β-V2O5 (P21/m): theory against experiment

Highest zone-center phonon (calculated without LO-TO splitting)
- calculated, PBE+D3(BJ): 1068 cm⁻¹
- calculated, HSE06+D3(BJ): 1160 cm⁻¹
- calculated, PET-MAD-S 1.6+D3(BJ) (machine-learned potential): 1057 cm⁻¹
- calculated, rVV10: 1045 cm⁻¹
- calculated, r²SCAN: 1103 cm⁻¹
- calculated, r2SCAN+D3(BJ): 1103 cm⁻¹
- calculated, PET-OMAD-S+D3(BJ) (machine-learned potential): 1078 cm⁻¹
- calculated, r2SCAN+rVV10: 1100 cm⁻¹
- experiment: 1017 cm⁻¹ (powder, Raman spectroscopy)